DFT results

Compound & Space group & System & Functional & Remark & Calculated band gap [eV] & observed \\
\hline
Pb$_{2}$O$_{3}$ & P2$_{1}$/c & - & r²SCAN & - & 1.39 & - \\
Li$_{3}$AgLu$_{4}$S$_{8}$ & P-3m1 & - & HSE06 & - & 2.53 & - \\
S2As2O9 & P21/c & at 1 GPa & HSE12 & - & 6.45 & - \\
CrAu$_{3}$ & P6$_{3}$/mmc & +−+− spin arrangement & optB86b-vdW & - & 0.00 & - \\
K2MnCl4Br2 & I4/mmm & +2.4% uniaxial strain along [001], other dimensions held & HSE06 & - & 1.39 & - \\
Ir$_{8}$Ni$_{3}$ & C2/m & external pressure of 7.5 GPa & r²SCAN & - & 0.00 & - \\
Hf2V2SiGe & Cmcm & - & BLYP & - & 0.00 & - \\
Nb$_{2}$CoIrSi$_{2}$ & P-4m2 & - & HSE06 & - & 1.27 & - \\
K$_{2}$SrTa$_{2}$O$_{7}$ & I4/mmm & under uniaxial strain of -3% in the [110] direction & DD-RSH-CAM & - & 5.17 & unstrained K2SrTa2O7 (I4/mmm): band gap 3.8 eV (powder, diffuse reflectance) \\
Cr$_{2}$Ir & Fd-3m & under biaxial strain of +1% in the (001) plane, other dimensions fixed & HSE06 & - & 0.00 & - \\
Cs$_{2}$CdZnF$_{6}$ & Fm-3m & - & HSE06 & - & 5.62 & - \\
V$_{6}$SnPb & Pm-3 & - & LDA & - & 0.00 & - \\
Ni$_{3}$Co & P6$_{3}$/mmc & +2.4% isotropic strain within the (0001) plane & HSE06 & - & 0.00 & - \\
2H-NbS$_{2}$ & P6$_{3}$/mmc & under uniaxial strain of +2% in the [11-20] direction & LDA+SOC & - & 0.00 & unstrained NbS2 (2H, P63/mmc): band gap 0 eV (a metal, no gap) \\
ordered AlAs$_{0.8}$P$_{0.2}$ & I-4 & - & r²SCAN & - & 1.81 & - \\
In7Te10 & R32 & +1.5% biaxial strain in the (0001) plane, other dimensions held & HSE06 & - & 1.74 & - \\
ZrWGe & P4/nmm & - & HSE06 & - & 0.00 & - \\
CaSiBr$_{6}$ & R-3 & - & EV93 & - & 2.45 & - \\
MnFe$_{2}$Si$_{3}$ & Cmmm & - & HSE06 & - & 0.00 & - \\
Ta$_{6}$AlGaP & P-6 & - & MS0 & - & 0.00 & - \\
YLu$_{5}$Ru$_{4}$Ni$_{2}$ & I4/mmm & - & BEEF-vdW & - & 0.00 & - \\
GeWF$_{6}$ & R-3 & - & PBEsol & - & 0.00 & - \\
TiWS$_{2}$Se$_{2}$ & P-3m1 & +0.5% isotropic strain within the (0001) plane & HSE06+D3(BJ) & - & 0.00 & - \\
NaMnAs & P4/nmm & - & HSE06+D3(BJ) & not the ground state & 0.00 & - \\